First-principles data

Within MS-PBEl, tetragonal PbCl2F in No. 139 is found to have an atomic volume of 33 Å^3/atom.
Within DFT-PBEsol, cubic SnO2 in No. 227 (-1.2% uniaxial strain along [110]) is found to have an energy difference ΔE with respect to the unstrained lattice of 1.041 meV/atom and a uniaxial normal stress (compression negative) of -1.721 GPa.
Within rVV10, VS3 in Cmcm (remark: not the ground state; doubtful: a missing or small moment may come from starting with too little spin, or none) is found to have an atomic volume of 18 Å^3/atom.
orthorhombic Co4Ni5Pt in No. 38 (+3.6% shear strain between [100] and [001]) was studied in DFT-HSE06, where its theoretical energy band gap equals 0.0 eV.
orthorhombic NiPtSi2 in No. 31 was studied in SCAN (remark: doubtful: it includes the strain energy of another functional's geometry), where its formation energy equals -0.7 eV atom⁻¹.
Within DFT-PBEsol, CrAu3 in P63/mmc (spins up-down-up-down) is found to have a density of electronic states g(E) within roughly 0.4 eV on either side of the Fermi level of 0.570 states/eV per atom, a highest spin moment of any atom of 3.581 μB and a relative energy (ferromagnetic start = 0) of -5.632 meV per Cr atom.
Within mBJ, orthorhombic ZrSiO4 in No. 65 is found to have a mh* (harmonic average over directions) of 2.031 m0.
tetragonal MgAu8 in No. 139 was studied in SCAN+rVV10, where its density of electronic states g(E) within roughly 0.2 eV on either side of the Fermi level equals 0.324 states/eV per atom.
trigonal InBN2 in No. 156 was studied in RPA@r²SCAN (remark: doubtful: it includes the strain energy of another functional's geometry), where its formation energy equals 0.1 eV atom⁻¹.
Within DFT-PBEsol, rhombohedral Al6BSb7 in No. 160 is found to have a formation energy of 0.0 eV atom⁻¹.
La3Ni2O6 in I4/mmm was studied in DFT-r2SCAN (remark: doubtful: two programs disagree under PBEsol), where its density of electronic states g(E) within roughly 0.4 eV on either side of the Fermi level equals 0.197 states/eV per atom.
HfRh2Cu in P4/mmm was studied in mBEEF, where its formation energy equals -0.7 eV atom⁻¹.
Within r²SCAN+rVV10, rhombohedral Ge3S5Se in No. 146 is found to have an atomic volume of 20 Å^3/atom.
Within DFT (LDA), orthorhombic Co5Ni3 in No. 65 (+2.25% uniaxial strain along [100]) is found to have a theoretical energy band gap of 0.0 eV.
Within optPBE-vdW, C8H4N2O2 in P21/c is found to have an electron band mass of 3.01 m0.
monoclinic LaAlTeSe in No. 6 (-0.75% uniaxial strain along [010]) was studied in DFT-r2SCAN, where its theoretical minimum direct band gap equals 0.975 eV.
Within DFT-PBEsol, orthorhombic PtCo5Al6 in No. 65 (at 4 GPa) is found to have a net magnetic moment μ of 0.1 Bohr magnetons per atom.
NiAgCu6 in P2/m was studied in DFT-r2SCAN, where its formation energy equals 0.1 eV atom⁻¹.
hexagonal ScV2 in No. 191 was studied in SevenNet-l3i5 (machine-learned potential), where its lowest zone-centre optic mode frequency (negative when imaginary) equals -66.64 cm⁻¹.
Within DFT-PBEsol, orthorhombic Ni6Pd2Sn3Sb in No. 25 (+1% uniaxial strain along [001], other dimensions held) is found to have a density of electronic states g(E) within roughly 0.4 eV on either side of the Fermi level of 0.659 states/eV per atom, an energy difference ΔE with respect to the unstrained lattice of 1.115 meV/atom and a uniaxial normal stress (compression negative) of 2.192 GPa.
monoclinic Mo5Ni in No. 12 was studied in MACE-MPA-0 (machine-learned potential), where its formation energy equals 0.2 eV atom⁻¹.
Within DFT-PBEsol, tetragonal HfPd2Cu in No. 123 is found to have a bulk modulus of 183 GPa.
C20H16Br2 in P-1 (at 4.5 GPa) was studied in HSE06+D3, where its lattice parameter a equals 3.863 Å, its unit-cell parameter b equals 7.146 Å, its c equals 12.07 Å, its crystallographic density Dx equals 2.121 g/cc, its average nearest-neighbour interatomic distance equals 1.175 Å and its d_min(H–first shell) equals 1.077 Å.
orthorhombic BaSrRu2O6 in No. 44 was studied in PET-OMat-S (machine-learned potential), where its atomic volume equals 13 Å^3/atom.
tetragonal CoPt2Pd2 in No. 139 was studied in PBEsol+SOC, where its density of electronic states g(E) within roughly 0.2 eV on either side of the Fermi level equals 1.270 states/eV per atom, its highest spin moment of any atom equals 1.901 μB and its maximum magnitude of the site-projected orbital moment equals 0.058 μB.
Within DFT (LDA), 1T-CrTe2 in P-3m1 is found to have a density of electronic states g(E) within roughly 0.2 eV on either side of the Fermi level of 0.500 states/eV per atom, a Fermi-surface average of vF of 5.111 10⁵ m/s, a spin polarization near the Fermi level of 56.91 % and a highest spin moment of any atom of 2.329 μB.
Sn7Pb2Si5 in R3m was studied in DFT-r2SCAN, where its crystallographic density Dx equals 5.449 g/cc, its average nearest-neighbour interatomic distance equals 2.638 Å, its lattice parameter a equals 4.371 Å, its c equals 76.58 Å and its average of the 4 shortest interatomic distances from the Pb site equals 2.818 Å.
Within r²SCAN+rVV10, YFeIrSi2 in I-4m2 is found to have a formation energy of -0.9 eV atom⁻¹.
L12 Pd3Sn in Pm-3m (+1.5% biaxial strain in the (111) plane) was studied in DFT-r2SCAN, where its lattice parameter a equals 4.031 Å, its crystallographic density Dx equals 11.11 g/cc, its average nearest-neighbour interatomic distance equals 2.824 Å, its d_min(Sn–first shell) equals 2.824 Å, its longest Sn–X distance (X = first-shell neighbor) equals 2.876 Å and its strain along the (111) plane normal equals -1.281 %. As measured, unstrained Pd3Sn (Pm-3m) has a = 3.976 Å (single crystal, powder X-ray diffraction).
Within rev-vdW-DF2, Co2Ga3 in P-3m1 (-1% uniaxial strain along [0001]) is found to have a density of electronic states g(E) within roughly 0.2 eV on either side of the Fermi level of 0.827 states/eV per atom.
tetragonal LiZrPtIn in No. 129 was studied in MACE-MPA-0 (machine-learned potential), where its bulk modulus equals 91 GPa.
Within DFT-r2SCAN, trigonal In6P3BiSb2 in No. 156 is found to have a crystallographic density Dx of 5.552 g/cc, an average nearest-neighbour interatomic distance of 2.639 Å, a lattice parameter a of 4.419 Å, a c of 21.83 Å and an average of the 4 shortest interatomic distances from the Bi site of 2.851 Å.